Computed values

| compound | space group | case | theory | remark | volume [Å³/atom] | lab value |
|---|---|---|---|---|---|---|
| TiSi2O6 | C222 | C222 ordered phase, 67% dissimilar pairs | SevenNet-l3i5 (machine-learned potential) | - | 16 | - |
| Si2GeSn | P-6m2 | - | PBEsol | - | 24 | - |
| NbCrNaS4 | P2/m | - | PET-OMat-S (machine-learned potential) | - | 21 | - |
| NbSc2SbO8 | Cm | - | PBEsol | - | 14 | - |
| KRbCo2F6 | Fm-3m | - | PBEsol | - | 13 | - |
| skutterudite Fe4LaAs12 | - | - | MACE-MPA-0 (machine-learned potential) | - | 17 | - |
| Rh3LuB | Pm-3m | - | PBEsol | - | 14 | volume = 14.16 Å³/atom (diffraction) |
| Ni6CoMn | C2/m | (001) in-plane biaxial strain of +1% | MEAM (force field) | - | 11 | - |
| calcite-type manganese(II) carbonate | - | opposite spins on successive (0001) layers | PBE | - | 11 | MnCO3 (R-3c): volume = 10.28 Å³/atom (diffraction) |
| CoPtO2 | R-3m | -4.5% [11-20] uniaxial strain | PET-OMat-S (machine-learned potential) | - | 10 | - |
| cadmium metastannate (CdSnO3) | C2/m | -2.4% [010] uniaxial strain | r²SCAN | - | 14 | - |
| ZrTi2N3 | C2/m | -2.4% biaxial strain in the (010) plane | CHGNet 0.3.0 (machine-learned potential) | - | 10 | - |
| AlGaIn2N4 | Ama2 | - | PBEsol | doubtful: it relaxed to a cell whose proportions differ from the given one's by over 8% | 13 | - |
| MgCaH4 | P2_1/m | (010) in-plane biaxial strain of -1.5% | PET-OMat-S (machine-learned potential) | - | 10 | - |
| K2BiAsSnS6 | P3 | (0001) in-plane biaxial strain of +2% | PET-OMat-S (machine-learned potential) | - | 29 | - |
| wurtzite aluminium antimonide | - | (0001) in-plane biaxial strain of +2.4% | r²SCAN | - | 31 | unstrained AlSb (F-43m): volume = 28.86 Å³/atom (diffraction) |
| CrReO3F2 | P2_1/m | - | PBE+U | - | 14 | - |
| NbGaC2 | P6_3mc | - | PBEsol | - | 13 | - |
| tetragonal rutile vanadium(IV) oxide | - | - | CHGNet 0.3.0 (machine-learned potential) | doubtful: it relaxed to a cell whose proportions differ from the given one's by over 8% | 10 | volume = 9.77 Å³/atom (diffraction) |
| Ni2Pd2GeSi3 | Pm | (001) in-plane biaxial strain of -1% | SevenNet-l3i5 (machine-learned potential) | - | 14 | - |
| Cd3Ta | Pm-3m | - | SevenNet-0 (machine-learned potential) | - | 20 | - |
| AlGa2GdO6 | R3 | - | MACE-MPA-0 (machine-learned potential) | - | 11 | - |
| TiCu2Cs2Se4 | P4_2/mcm | - | CHGNet 0.3.0 (machine-learned potential) | - | 28 | volume = 27.08 Å³/atom (153 K, diffraction) |
| tetragonal lead titanium oxide | P4mm | at 4 gigapascals | MACE-MPA-0+D3(BJ) (machine-learned potential) | - | 12 | PbTiO3 (P4mm) at ambient pressure: volume = 12.68 Å³/atom (298 K, diffraction) |
| SnInAg2 | P4/mmm | - | PBEsol | - | 20 | - |
| rock-salt titanium mononitride | - | +0.8% [001] uniaxial strain | PET-MAD-S 1.6 (machine-learned potential) | - | 10 | unstrained TiN (Fm-3m): volume = 9.51 Å³/atom (diffraction) |
| beta-Ag2Te | P21/c | -0.8% biaxial strain in the (010) plane | PBEsol | - | 22 | unstrained Ag2Te (P21/c): volume = 22.56 Å³/atom (297 K, diffraction) |
| Al3Ni3WTi | R3m | - | PBEsol | - | 13 | - |
| VNiSi | F-43m | - | WC | - | 13 | - |
| TaLaN2O | Fmmm | -2% [010] uniaxial strain | PET-MAD-S 1.6 (machine-learned potential) | - | 13 | - |
| In2NP | P3m1 | - | PBE | - | 21 | - |
| platinum(IV) selenide (PtSe2) | P6_3/mmc | - | PBE+D3(BJ) | - | 20 | PtSe2 (P-3m1): volume = 20.18 Å³/atom (diffraction) |